compound, space group, case, method, remark, volume [Å^3/atom], experimental value
SrCuF₄, #140, -, HSEsol, -, 13.8, volume 14.16 Å³/atom (diffraction)
SrZrO2S, P4mm, -, r2SCAN meta-GGA, -, 18.5, -
ScAu₂AgGa₂, #164, -, r2SCAN+D3(BJ)+SOC, -, 17.2, -
VPd₂Pt, #123, (100) in-plane biaxial strain of -1.6%, HISS, "doubtful: the cells may be in different spin or electronic states, so their differences needn't come from the stated change", 14.7, -
ordered W₀.₅Mo₀.₅Ge₀.₇₅Si₁.₂₅, #99, -, HSEsol, -, 13.7, -
ordered Ga₀.₇₅Al₀.₂₅P₀.₇₅Sb₀.₂₅, #8, -, SevenNet-l3i5 (machine-learned potential), -, 22.7, -
Hf₂SnSb₃, #115, (100) in-plane biaxial strain of +0.75%, HSE06 hybrid DFT, -, 23.8, -
HfTi₂, #187, -, MACE-MPA-0 (machine-learned potential), -, 18.5, -
ZrCuAl₂, #123, -, PET-OMat-S (machine-learned potential), -, 16.4, -
RuGa₂, #70, 3 GPa, r2SCAN meta-GGA, -, 13.8, -
TiCu₂, #129, -, vdW-DF-C09, -, 13.0, -
GaAl₃N₃P, #38, 10 GPa, PET-OMat-S (machine-learned potential), -, 12.2, -